DFT results

We ran PBE+D3 on PbHgSSe (Pmm2) (at 3 GPa) and found that its DOS within ~0.2 eV of E_F is 0.214 states/eV per atom and its mean carrier speed at the Fermi energy is 7.308 10⁵ m/s.

When AgVTe₂ (R3̄m) (on the lattice of AgSbTe2) is calculated with PBEsol, the DOS within ~0.2 eV of E_F is 1.128 states/eV per atom, the mean carrier speed at the Fermi energy is 1.527 10⁵ m/s, the spin polarisation near the Fermi level is 85.04 %, the maximum local spin moment is 2.224 μB, the direction-averaged ω_p is 2.106 eV and the Drude ħω_p (ab-plane component) is 2.234 eV.

When NbCrAlC (P6̄m2) (+2.4% biaxial strain in the (11-20) plane, other dimensions held) is calculated with AM05, the DOS within ~0.2 eV of E_F is 0.728 states/eV per atom.

We ran PBE on HfZrCN (P4/mmm) and found that its DOS within ~0.2 eV of E_F is 0.231 states/eV per atom, its mean carrier speed at the Fermi energy is 8.595 10⁵ m/s, its shear modulus (VRH average) is 189.7 GPa, its modulus of elasticity (Hill average) is 455.4 GPa, its elastic tensor component C11 is 500.9 GPa and its elastic tensor component C12 is 148.4 GPa.

When AuCu₂ (P3̄m1) (-3% uniaxial strain along [0001]) is calculated with revPBE, the DOS within ~0.2 eV of E_F is 0.287 states/eV per atom, the mean carrier speed at the Fermi energy is 10.92 10⁵ m/s and the uniaxial stress (+ tensile, − compressive) is -4.568 GPa.

We ran PBE on PtCu (P4/mmm) (at 12 GPa) and found that its DOS within ~0.2 eV of E_F is 0.859 states/eV per atom and its mean carrier speed at the Fermi energy is 4.116 10⁵ m/s.

We ran PBE on CoZnTe2 (P3m1) (remark: doubtful) and found that its DOS within ~0.2 eV of E_F is 0.562 states/eV per atom and its spin polarisation near the Fermi level is -20.15 %.

When A15 Nb₃Si (at 2 GPa) is calculated with PBEsol, the DOS within ~0.2 eV of E_F is 1.269 states/eV per atom.

When L10 CoNi (at 5 GPa) is calculated with r2SCAN, the DOS within ~0.2 eV of E_F is 0.684 states/eV per atom, the mean carrier speed at the Fermi energy is 4.595 10⁵ m/s, the spin polarisation near the Fermi level is -63.88 % and the maximum local spin moment is 1.921 μB. As measured, CoNi (alloy, Fm-3m) at ambient pressure has an ordered moment of 1.8 μB (for Co, neutron diffuse scattering).

When Zr2VRu3Si3 (Amm2) (-1.2% biaxial strain in the (001) plane) is calculated with PBE, the DOS within ~0.2 eV of E_F is 0.639 states/eV per atom, the spin polarisation near the Fermi level is 12.13 %, the maximum local spin moment is 0.793 μB, the strain-induced change in total energy is 4.831 meV/atom and the mean in-plane normal stress in the tension-positive convention is -4.303 GPa.

When LaCdGe (P6̄m2) is calculated with PBEsol, the DOS within ~0.2 eV of E_F is 0.612 states/eV per atom and the mean carrier speed at the Fermi energy is 4.205 10⁵ m/s.

We ran LDA (VWN) on Zn2BiBr (P3m1) and found that its DOS within ~0.2 eV of E_F is 0.183 states/eV per atom and its mean carrier speed at the Fermi energy is 4.306 10⁵ m/s.

We ran LDA on YSn₃ (Fm3̄m) (at 1 GPa) and found that its DOS within ~0.2 eV of E_F is 0.711 states/eV per atom and its mean carrier speed at the Fermi energy is 6.078 10⁵ m/s.

We ran TPSS on Zr2Ir (I4/mcm) (+1% biaxial strain in the (001) plane) and found that its DOS within ~0.2 eV of E_F is 1.111 states/eV per atom.

We ran r2SCAN+SOC on In₂AlSb₃ (P3̄m1) and found that its DOS within ~0.2 eV of E_F is 0.545 states/eV per atom, its shear modulus (VRH average) is 17.72 GPa, its modulus of elasticity (Hill average) is 48.18 GPa, its elastic tensor component C11 is 79.39 GPa, its elastic tensor component C12 is 42.79 GPa and its elastic tensor component C13 is 50.21 GPa.

We ran vdW-DF-cx on AgNiAsCl (R3m) (-1.5% biaxial strain in the (0001) plane) and found that its DOS within ~0.2 eV of E_F is 0.645 states/eV per atom, its mean carrier speed at the Fermi energy is 2.946 10⁵ m/s, its strain-induced change in total energy is 2.100 meV/atom and its mean in-plane normal stress in the tension-positive convention is -1.552 GPa.

When InBPAs (P-4m2) is calculated with PBEsol (remark: doubtful), the DOS within ~0.2 eV of E_F is 0.094 states/eV per atom.

We ran LDA on FeSb (P6₃/mmc) and found that its DOS within ~0.2 eV of E_F is 0.872 states/eV per atom, its mean carrier speed at the Fermi energy is 3.374 10⁵ m/s, its spin polarisation near the Fermi level is -32.60 % and its maximum local spin moment is 1.090 μB.

We ran PBEsol on RhCuAl₂ (P4/mmm) (-1% biaxial strain in the (001) plane) and found that its DOS within ~0.2 eV of E_F is 0.287 states/eV per atom, its mean carrier speed at the Fermi energy is 7.366 10⁵ m/s, its strain-induced change in total energy is 1.380 meV/atom and its mean in-plane normal stress in the tension-positive convention is -1.802 GPa.

We ran AM05 on γ-TiCu (+1.6% uniaxial strain along [100], other dimensions held) and found that its DOS within ~0.2 eV of E_F is 0.636 states/eV per atom and its mean carrier speed at the Fermi energy is 3.701 10⁵ m/s.

We ran PBE on Hf₂V₂CN₃ (C2/m) (+3% biaxial strain in the (100) plane) and found that its DOS within ~0.2 eV of E_F is 0.604 states/eV per atom, its strain-induced change in total energy is 29.50 meV/atom and its mean in-plane normal stress in the tension-positive convention is 14.06 GPa.

We ran rev-vdW-DF2 on IrRhPt₆ (P6̄m2) (-3.6% biaxial strain in the (0001) plane) and found that its DOS within ~0.2 eV of E_F is 1.548 states/eV per atom.

We ran PBEsol on TiNbO₄ (I4̄m2) (-0.8% uniaxial strain along [110]) and found that its DOS within ~0.2 eV of E_F is 0.631 states/eV per atom, its spin polarisation near the Fermi level is 53.61 %, its maximum local spin moment is 0.354 μB, its strain-induced change in total energy is 0.319 meV/atom and its uniaxial stress (+ tensile, − compressive) is -0.990 GPa.

When Y₂GaSn₂As (Amm2) is calculated with LDA, the DOS within ~0.2 eV of E_F is 0.427 states/eV per atom.